DFT results

- TiMnIrSn (F-43m): PBEsol ν_H 0.299, polycrystalline longitudinal sound velocity 5.510 km/s, S-wave velocity of the polycrystalline material 2.950 km/s, Debye temperature Θ_D from the average sound velocity 401.1 K
- Ra2MgSeO6 (Fm-3m): HSE06 ν_H 0.299, polycrystalline longitudinal sound velocity 4.921 km/s, S-wave velocity of the polycrystalline material 2.635 km/s, Debye temperature Θ_D from the average sound velocity 370.0 K
- antifluorite Na2S (Fm-3m): LDA ν_H 0.251, polycrystalline longitudinal sound velocity 5.521 km/s, S-wave velocity of the polycrystalline material 3.185 km/s, Debye temperature Θ_D from the average sound velocity 377.1 K
- A15 Nb3Pt: LDA ν_H 0.336, polycrystalline longitudinal sound velocity 5.503 km/s, S-wave velocity of the polycrystalline material 2.737 km/s, Debye temperature Θ_D from the average sound velocity 356.9 K
- ZrRu2Ge (Fm-3m): PBEsol ν_H 0.306, polycrystalline longitudinal sound velocity 6.002 km/s, S-wave velocity of the polycrystalline material 3.175 km/s, Debye temperature Θ_D from the average sound velocity 428.5 K
- Ba2LuPO6 (Fm-3m): vdW-DF2 ν_H 0.249, polycrystalline longitudinal sound velocity 6.004 km/s, S-wave velocity of the polycrystalline material 3.472 km/s, Debye temperature Θ_D from the average sound velocity 480.5 K
- LaAu3B (Pm-3m): HSE06 ν_H 0.431, polycrystalline longitudinal sound velocity 3.317 km/s, S-wave velocity of the polycrystalline material 1.156 km/s, Debye temperature Θ_D from the average sound velocity 146.4 K
- LiVOsPb (F-43m): PBEsol ν_H 0.418, polycrystalline longitudinal sound velocity 4.010 km/s, S-wave velocity of the polycrystalline material 1.505 km/s, Debye temperature Θ_D from the average sound velocity 204.9 K
- pyrite-type ruthenium disulfide (Pa-3), at 6 GPa: r2SCAN ν_H 0.228, polycrystalline longitudinal sound velocity 7.938 km/s, S-wave velocity of the polycrystalline material 4.712 km/s, Debye temperature Θ_D from the average sound velocity 638.1 K
- Zr6InSi (Pm-3): PBEsol ν_H 0.322, polycrystalline longitudinal sound velocity 4.958 km/s, S-wave velocity of the polycrystalline material 2.541 km/s, Debye temperature Θ_D from the average sound velocity 309.4 K
- PtAgCu2 (P2/m): PBEsol ν_H 0.355, polycrystalline longitudinal sound velocity 4.452 km/s, S-wave velocity of the polycrystalline material 2.110 km/s, Debye temperature Θ_D from the average sound velocity 294.9 K
- rock-salt barium oxide (Fm-3m): PBEsol ν_H 0.293, polycrystalline longitudinal sound velocity 4.566 km/s, S-wave velocity of the polycrystalline material 2.473 km/s, Debye temperature Θ_D from the average sound velocity 299.3 K [experiment: Poisson's ratio = 0.297 (rock salt, 298 K, adiabatic, Hill average of single-crystal constants, ultrasonic pulse), longitudinal speed of sound = 4.528 km/s (rock salt, 296 K, adiabatic, Hill average of single-crystal constants, ultrasonic pulse), transverse speed of sound = 2.43 km/s (rock salt, 298 K, adiabatic, Hill average of single-crystal constants, ultrasonic pulse), Debye temperature = 370 K (rock salt, calorimetric, from very high temperature heat capacity)]
- lithium orthoantimonate (P-43n): PBEsol ν_H 0.345, polycrystalline longitudinal sound velocity 4.756 km/s, S-wave velocity of the polycrystalline material 2.311 km/s, Debye temperature Θ_D from the average sound velocity 347.9 K
- In3TaS4 (I-43m): PBEsol ν_H 0.388
- aluminum niobate (F-43m): PBEsol ν_H 0.399, polycrystalline longitudinal sound velocity 7.552 km/s, S-wave velocity of the polycrystalline material 3.092 km/s, Debye temperature Θ_D from the average sound velocity 362.9 K
- Cu3AsSe4 (P-43m): LDA ν_H 0.380, polycrystalline longitudinal sound velocity 4.266 km/s, S-wave velocity of the polycrystalline material 1.878 km/s, Debye temperature Θ_D from the average sound velocity 230.7 K [experiment: Cu3AsSe4 (I-42m): longitudinal speed of sound = 3.5 km/s (298 K, ultrasound), transverse speed of sound = 2.1 km/s (298 K, ultrasound); Cu3AsSe4 (sphalerite, F-43m): Debye temperature = 169 K]
- half-Heusler LuNiSb (F-43m), at 2 GPa: PBEsol ν_H 0.246, polycrystalline longitudinal sound velocity 4.556 km/s, S-wave velocity of the polycrystalline material 2.643 km/s, Debye temperature Θ_D from the average sound velocity 325.2 K [experiment: LuNiSb (F-43m) at ambient pressure: longitudinal speed of sound = 4.5 km/s (polycrystal, 295 K, ultrasonic pulse measurement), transverse speed of sound = 2.585 km/s (polycrystal, 295 K, ultrasonic pulse measurement)]
- Ti6PtSn (Pm-3): PBEsol ν_H 0.300, polycrystalline longitudinal sound velocity 5.529 km/s, S-wave velocity of the polycrystalline material 2.953 km/s, Debye temperature Θ_D from the average sound velocity 387.3 K
- zinc-blende GaSb (F-43m): r2SCAN ν_H 0.238, Vickers hardness predicted by an empirical model 5.128 GPa, polycrystalline longitudinal sound velocity 4.231 km/s, S-wave velocity of the polycrystalline material 2.482 km/s, Debye temperature Θ_D from the average sound velocity 267.2 K [experiment: Poisson's ratio = 0.31 (zincblende), microindentation hardness = 469 kgf/mm², longitudinal speed of sound = 4.3 km/s, transverse speed of sound = 2.52 km/s, Debye temperature = 265 K (bulk value)]
- AgTeF6 (Fm-3m): PBEsol ν_H 0.385
- PbSi7C8 (F-43m): vdW-DF2 ν_H 0.154, polycrystalline longitudinal sound velocity 9.151 km/s, S-wave velocity of the polycrystalline material 5.852 km/s, Debye temperature Θ_D from the average sound velocity 839.9 K
- ordered Ta0.5Nb0.5Si0.5Ge0.5 (Pmm2): PBEsol ν_H 0.361, polycrystalline longitudinal sound velocity 5.121 km/s, S-wave velocity of the polycrystalline material 2.388 km/s, Debye temperature Θ_D from the average sound velocity 317.0 K
- MoNi2 (Fd-3m): vdW-DF ν_H 0.301, polycrystalline longitudinal sound velocity 5.956 km/s, S-wave velocity of the polycrystalline material 3.177 km/s, Debye temperature Θ_D from the average sound velocity 452.8 K
- TiMo2 (Fd-3m): MACE-MPA-0 (machine-learned potential) ν_H 0.344, polycrystalline longitudinal sound velocity 6.176 km/s, S-wave velocity of the polycrystalline material 3.012 km/s, Debye temperature Θ_D from the average sound velocity 394.2 K